Calculated properties

NiNbGe2 [P4/nmm], ferromagnetically ordered | PBEsol | unit-cell edge length a 3.655 Å | lattice parameter c 8.723 Å | crystallographic density Dx 8.462 g cm⁻³ | nearest-neighbor distance averaged over all atoms 2.507 Å
Pt2In3 [P-3m1], -3% uniaxial strain along [11-20] | r²SCAN | unit-cell edge length a 4.581 Å | lattice parameter c 5.639 Å | crystallographic density Dx 12.18 g cm⁻³ | nearest-neighbor distance averaged over all atoms 2.740 Å | shortest Pt–X distance (X in the first shell) 2.734 Å | maximum first-shell Pt–neighbour separation r_max 3.307 Å [experimental value: unstrained Pt2In3 (D5_13, P-3m1): a = 4.53, c = 5.51 Å]
SnGe5Si2 [Pmm2] | r²SCAN | unit-cell edge length a 4.048 Å | b-axis length 8.089 Å | lattice parameter c 5.727 Å | crystallographic density Dx 4.764 g cm⁻³ | nearest-neighbor distance averaged over all atoms 2.425 Å
C22H14N2 [P21/c], pressurized to 1.5 GPa | r²SCAN+D3(BJ) | unit-cell edge length a 9.085 Å | lattice parameter c 14.79 Å | crystallographic density Dx 1.598 g cm⁻³ | nearest-neighbor distance averaged over all atoms 1.156 Å | shortest N–X distance (X in the first shell) 1.010 Å | maximum first-shell N–neighbour separation r_max 1.010 Å
K2PbSnGeSe4 [Cm] | r²SCAN | unit-cell edge length a 17.38 Å | b-axis length 4.089 Å | lattice parameter c 8.575 Å | crystallographic density Dx 4.921 g cm⁻³ | nearest-neighbor distance averaged over all atoms 2.808 Å | conventional unit cell angle β 118.6 °
AgBi2S3Cl [P21/m], +1% biaxial strain in the (001) plane | PBEsol | unit-cell edge length a 7.719 Å | b-axis length 4.007 Å | lattice parameter c 10.57 Å | crystallographic density Dx 6.860 g cm⁻³ | nearest-neighbor distance averaged over all atoms 2.677 Å | shortest Bi–X distance (X in the first shell) 2.593 Å [experimental value: AgBi2S3Cl (P21/m): a = 7.765, b = 3.999, c = 10.829 Å (X-ray diffraction, on the paper's own axes)]
C5RuSe5 [C2/c], pressurized to 2 GPa | r²SCAN+rVV10 | unit-cell edge length a 12.69 Å | b-axis length 7.466 Å | lattice parameter c 11.34 Å | crystallographic density Dx 3.830 g cm⁻³ | nearest-neighbor distance averaged over all atoms 1.702 Å | shortest Se–X distance (X in the first shell) 1.673 Å
Ta2CN [P3m1] | r²SCAN | unit-cell edge length a 3.256 Å | lattice parameter c 5.893 Å | crystallographic density Dx 11.91 g cm⁻³ | nearest-neighbor distance averaged over all atoms 2.040 Å | shortest distance between tantalum and a neighbouring atom 2.038 Å
Sn3SeTe2 [P-3m1], P-3m1 configuration, 33% heteroatomic pairs | PBEsol | unit-cell edge length a 4.355 Å | lattice parameter c 10.66 Å | crystallographic density Dx 6.543 g cm⁻³ | nearest-neighbor distance averaged over all atoms 3.058 Å
Ni2SnSb [P-6m2], +0.75% equibiaxial strain in (11-20) | r²SCAN | unit-cell edge length a 3.952 Å | lattice parameter c 5.104 Å | crystallographic density Dx 8.675 g cm⁻³ | nearest-neighbor distance averaged over all atoms 2.563 Å | shortest Sb–X distance (X in the first shell) 2.597 Å | maximum first-shell Sb–neighbour separation r_max 2.604 Å
ZrTi2SnSe8 [P2] | r²SCAN+D3(BJ) | unit-cell edge length a 6.104 Å | b-axis length 7.423 Å | lattice parameter c 6.374 Å | crystallographic density Dx 5.391 g cm⁻³ | nearest-neighbor distance averaged over all atoms 2.587 Å | conventional unit cell angle β 90.32 °
Mn3Fe2Ni2 [Imm2], pressurized to 20 GPa | PBEsol (remark: doubtful) | unit-cell edge length a 2.352 Å | b-axis length 3.453 Å | lattice parameter c 16.63 Å | crystallographic density Dx 9.689 g cm⁻³ | nearest-neighbor distance averaged over all atoms 2.351 Å | shortest Ni–X distance (X in the first shell) 2.350 Å
AlIn2Se3 [P1] | HSE06+D3 | unit-cell edge length a 6.793 Å | b-axis length 6.794 Å | lattice parameter c 8.823 Å | crystallographic density Dx 4.809 g cm⁻³ | nearest-neighbor distance averaged over all atoms 2.492 Å | shortest Al–X distance (X in the first shell) 2.410 Å
YWF6 [Fm-3m] | r²SCAN | unit-cell edge length a 8.433 Å | crystallographic density Dx 4.284 g cm⁻³ | nearest-neighbor distance averaged over all atoms 2.060 Å | shortest Y–X distance (X in the first shell) 2.173 Å | maximum first-shell Y–neighbour separation r_max 2.173 Å
MgCdZn5O7 [R3m], pressurized to 10 GPa | r²SCAN | unit-cell edge length a 3.187 Å | lattice parameter c 55.77 Å | crystallographic density Dx 5.846 g cm⁻³ | nearest-neighbor distance averaged over all atoms 1.940 Å | shortest Cd–X distance (X in the first shell) 2.124 Å | maximum first-shell Cd–neighbour separation r_max 2.156 Å
Ba2PtNiS6 [Fm-3m], pressurized to 1 GPa | r²SCAN | unit-cell edge length a 9.450 Å | crystallographic density Dx 5.673 g cm⁻³ | nearest-neighbor distance averaged over all atoms 2.531 Å | shortest Pt–X distance (X in the first shell) 2.408 Å | maximum first-shell Pt–neighbour separation r_max 2.408 Å | ΔV/V0 -1.202 %